{"compound": "zinc oxide", "system": "at the r²SCAN equilibrium geometry", "experimental value": "refractive index 2.008 (298 K), size of the birefringence 0.016 (zincite, at 589 nm, uniaxial positive)", "method": "HSE06", "remark": "on the structure from r²SCAN, of the electrons alone, at long wavelengths", "refractive index": 1.93, "birefringence": 0.0158}
{"compound": "Mg4Nb2O9", "space_group": "P-3c1", "system": "on the r2SCAN+rVV10 structure", "method": "r2SCAN", "remark": "of the electrons alone, at long wavelengths", "refractive index": 1.95, "birefringence": 0.0205}
{"compound": "spinel manganese ferrite", "experimental value": "refractive index 2.3 (jacobsite, at 589 nm)", "method": "B3LYP", "remark": "of the electrons alone, at long wavelengths", "refractive index": 2.46, "birefringence": 0.000}
{"compound": "2H-molybdenum diselenide", "space_group": "P63/mmc", "system": "using r2SCAN+D4 cell and atomic positions", "experimental value": "refractive index 4.8 (2H, at 630 nm, Kramers-Kronig reflectivity), size of the birefringence 1.44 (layered, uniaxial, at 1550 nm, optically negative, spectroscopic ellipsometry)", "method": "r2SCAN", "remark": "of the electrons alone, at long wavelengths", "refractive index": 3.60, "birefringence": 1.46}
{"compound": "rutile manganese(II) fluoride", "system": "at the r2SCAN+U geometry", "experimental value": "refractive index 1.4 (single crystal, at 6000 nm), size of the birefringence 0.029 (at 632 nm)", "method": "r²SCAN+U with independent particles and G0W0's gap, at 589 nm", "refractive index": 1.47, "birefringence": 0.0202}
{"compound": "EuWO4", "space_group": "I41/a", "method": "PBEsol+U", "remark": "of the electrons alone, at long wavelengths, on the crystal relaxed again in that, with a U of 8.8 eV on Eu and 6.2 eV on W", "refractive index": 1.99, "birefringence": 0.00121}
{"compound": "chalcopyrite ZnSiP2", "space_group": "I-42d", "experimental value": "refractive index 3.31 (at 600 nm, in the basal plane, 300 K), size of the birefringence 0.007 (at 2066 nm, 300 K)", "method": "PBE+D3", "remark": "of the electrons alone, at long wavelengths", "refractive index": 3.24, "birefringence": 0.0165}
{"compound": "wurtzite GaN", "space_group": "P63mc", "experimental value": "refractive index 2.29 (wurtzite, at 1240 nm)", "method": "BLYP", "remark": "of the electrons alone, at long wavelengths", "refractive index": 2.47, "birefringence": 0.0363}
{"compound": "scheelite-type strontium molybdate", "space_group": "I41/a", "system": "structure relaxed with r2SCAN+rVV10", "experimental value": "refractive index 1.91 (at 589 nm)", "method": "r2SCAN", "remark": "of the electrons alone, at long wavelengths", "refractive index": 1.87, "birefringence": 0.00388}
{"compound": "monoclinic gallium oxide", "experimental value": "refractive index 1.9 (β, approximate, near infrared)", "method": "r2SCAN", "remark": "of the electrons alone, at long wavelengths", "refractive index": 1.94, "birefringence": 0.0324}
{"compound": "double perovskite barium magnesium tungstate", "method": "r²SCANh", "remark": "of the electrons alone, at long wavelengths", "refractive index": 2.02, "birefringence": 0.000}
{"compound": "bromargyrite (silver bromide)", "experimental value": "refractive index 2.252 (cubic, 293 K)", "method": "r²SCANh", "remark": "of the electrons alone, at long wavelengths", "refractive index": 2.20, "birefringence": 0.000}
{"compound": "tetragonal zirconia", "system": "structure relaxed with r2SCAN+rVV10", "experimental value": "ZrO2 (baddeleyite, P21/c): size of the birefringence 0.07 (single crystal, at 589 nm); ZrO2 (tetragonal, P42/nmc): refractive index 2.05 (film, visible region, approximate)", "method": "r2SCAN", "remark": "of the electrons alone, at long wavelengths", "refractive index": 2.26, "birefringence": 0.123}
{"compound": "YAG garnet", "system": "using r2SCAN+D4 cell and atomic positions", "experimental value": "refractive index 1.82 (garnet, at 800 nm, 300 K)", "method": "r2SCAN", "remark": "of the electrons alone, at long wavelengths", "refractive index": 1.84, "birefringence": 0.000}
{"compound": "perovskite rubidium cobalt fluoride", "experimental value": "refractive index 1.511 (at 589 nm)", "method": "BLYP", "remark": "of the electrons alone, at long wavelengths", "refractive index": 1.74, "birefringence": 0.000}
{"compound": "CdCl2-type cobalt chloride", "experimental value": "refractive index 1.51 (at 630 nm)", "method": "PBE+U", "remark": "of the electrons alone, at long wavelengths", "refractive index": 1.78, "birefringence": 0.341}
{"compound": "cubic strontium fluoride", "space_group": "Fm-3m", "experimental value": "refractive index 1.438 (at 589 nm, 298 K)", "method": "r²SCAN+D3", "remark": "of the electrons alone, at long wavelengths", "refractive index": 1.47, "birefringence": 0.000}
{"compound": "lithium orthoborate", "space_group": "P21/c", "method": "PBE+D3", "remark": "of the electrons alone, at long wavelengths", "refractive index": 1.63, "birefringence": 0.0773}
{"compound": "monoclinic bismuth iron molybdate", "system": "at the r2SCAN-D3 optimized geometry", "method": "HSE06", "remark": "on the structure from r²SCAN+D3, of the electrons alone, at long wavelengths", "refractive index": 2.28, "birefringence": 0.0969}
{"compound": "indium(I) bromide", "space_group": "Cmcm", "method": "r²SCAN+D3", "remark": "of the electrons alone, at long wavelengths", "refractive index": 2.70, "birefringence": 0.340}
{"compound": "BiMg2VO6", "space_group": "Pnma", "method": "PBE0", "remark": "of the electrons alone, at long wavelengths", "refractive index": 1.88, "birefringence": 0.138}
{"compound": "orthorhombic cesium lead bromide", "method": "RPBE", "remark": "of the electrons alone, at long wavelengths", "refractive index": 1.98, "birefringence": 0.00986}
{"compound": "stolzite (lead tungstate)", "experimental value": "refractive index 2.2 (at emission maximum, 420-425 nm), size of the birefringence 0.08 (stolzite, at 589 nm)", "method": "revPBE", "remark": "of the electrons alone, at long wavelengths", "refractive index": 2.13, "birefringence": 0.0621}
{"compound": "α-gallium telluride", "method": "r²SCANh", "remark": "of the electrons alone, at long wavelengths", "refractive index": 2.72, "birefringence": 0.526}
{"compound": "boron nitride", "space_group": "F-43m", "experimental value": "refractive index 2.117 (cubic (zincblende), at 589 nm, 300 K); BN (hexagonal layered (hBN), P63/mmc): size of the birefringence 0.9 (single crystal, at 250 nm, optically negative, imaging spectroscopic ellipsometry)", "method": "PBE+D3", "remark": "of the electrons alone, at long wavelengths", "refractive index": 2.14, "birefringence": 0.000}
{"compound": "sillenite Bi12GeO20", "system": "at the r²SCAN equilibrium geometry", "experimental value": "refractive index 2.54 (single crystal, at 660 nm)", "method": "r²SCAN with independent particles and G0W0's gap, at long wavelengths", "refractive index": 2.30, "birefringence": 0.000}
{"compound": "cristobalite-like boron phosphate", "experimental value": "refractive index 1.597 (high-cristobalite type, at 589 nm, mean index), size of the birefringence 0.0056 (at 589 nm)", "method": "r²SCAN0", "remark": "of the electrons alone, at long wavelengths", "refractive index": 1.56, "birefringence": 0.00499}
{"compound": "thallium chloride", "space_group": "Pm-3m", "system": "structure relaxed with r2SCAN+rVV10", "experimental value": "refractive index 2.193 (single crystal)", "method": "r²SCAN with spin-orbit coupling, by independent particles and with the shift to HSE06's gap, at 589 nm", "refractive index": 2.48, "birefringence": 0.000}
{"compound": "zinc-blende AlAs", "space_group": "F-43m", "experimental value": "refractive index 2.97 (300 K)", "method": "PBEsol", "remark": "of the electrons alone, at long wavelengths", "refractive index": 3.09, "birefringence": 0.000}
{"compound": "galena (lead sulfide)", "space_group": "Fm-3m", "experimental value": "refractive index 4.1 (rock salt, 300 K)", "method": "r²SCAN+D3", "remark": "of the electrons alone, at long wavelengths", "refractive index": 3.79, "birefringence": 0.000}
{"compound": "perovskite samarium scandate", "experimental value": "SmScO3 (Pnma): refractive index 2.07 (film, ellipsometry at 400 nm)", "method": "r²SCAN0", "remark": "of the electrons alone, at long wavelengths", "refractive index": 2.00, "birefringence": 0.0487}
{"compound": "MnWO4", "space_group": "P2/c", "experimental value": "refractive index 2.22 (huebnerite, at 589 nm), size of the birefringence 0.13 (hübnerite, single crystal, at 589 nm)", "method": "PBE+U", "remark": "of the electrons alone, at long wavelengths", "refractive index": 2.22, "birefringence": 0.165}